{"formula": "alabandite (MnS)", "xc": "DFT (LDA)", "remark": "not the ground state", "density of states within about 0.2 eV of the Fermi level [states/eV per atom]": 0.664, "mean Fermi velocity [10⁵ m/s]": 5.235, "spin polarisation near the Fermi level [%]": -20.70, "largest spin moment on one atom [μB]": 3.856, "experimental value": "ordered moment 4.54 μB (for Mn, at 4.2 K, by neutron diffraction)"}
{"formula": "rutile WO2", "sg": "P42/mnm", "xc": "WC", "density of states within about 0.2 eV of the Fermi level [states/eV per atom]": 0.285}
{"formula": "Pt3CoGeSi3", "sg": "Pm", "case": "at a pressure of 5 GPa", "xc": "DFT (r2SCAN)", "density of states within about 0.2 eV of the Fermi level [states/eV per atom]": 0.251}
{"formula": "Ba2BiSbS6", "sg": "Fm-3m", "xc": "DFT-PBEsol", "density of states within about 0.2 eV of the Fermi level [states/eV per atom]": 0.349}
{"formula": "HfSnSe4", "sg": "Cmmm", "xc": "DFT-PBEsol", "density of states within about 0.2 eV of the Fermi level [states/eV per atom]": 0.220}
{"formula": "V2TaCrC4", "sg": "C2/m", "case": "with the lattice vectors of V2TaMoC4", "xc": "revPBE", "density of states within about 0.2 eV of the Fermi level [states/eV per atom]": 0.418, "spin polarisation near the Fermi level [%]": -19.18, "largest spin moment on one atom [μB]": 1.909}
{"formula": "CaHgBiF", "sg": "P4/nmm", "xc": "optB88-vdW", "density of states within about 0.2 eV of the Fermi level [states/eV per atom]": 0.114}
{"formula": "La2CdGa", "sg": "Amm2", "xc": "RPBE", "density of states within about 0.2 eV of the Fermi level [states/eV per atom]": 1.120, "mean Fermi velocity [10⁵ m/s]": 2.300}
{"formula": "AuPb2Sn2", "sg": "Ccc2", "xc": "rev-vdW-DF2", "density of states within about 0.2 eV of the Fermi level [states/eV per atom]": 0.530}
{"formula": "Fe2PtNi5", "sg": "Cmmm", "xc": "DFT-PBEsol", "density of states within about 0.2 eV of the Fermi level [states/eV per atom]": 0.792, "spin polarisation near the Fermi level [%]": -59.25, "largest spin moment on one atom [μB]": 2.898}
{"formula": "body-centered cubic Nb", "xc": "DFT-PBEsol", "density of states within about 0.2 eV of the Fermi level [states/eV per atom]": 1.491, "mean Fermi velocity [10⁵ m/s]": 5.703}
{"formula": "HfVS4", "case": "sheet, uniaxially strained in-plane by -1.6%, normal to a shortest lattice vector", "xc": "DFT-PBE", "density of states within about 0.2 eV of the Fermi level [states/eV per atom]": 0.471, "spin polarisation near the Fermi level [%]": 92.14, "largest spin moment on one atom [μB]": 1.054, "energy relative to the unstrained cell [meV/atom]": 2.077, "uniaxial stress, positive in tension [N/m]": -1.180}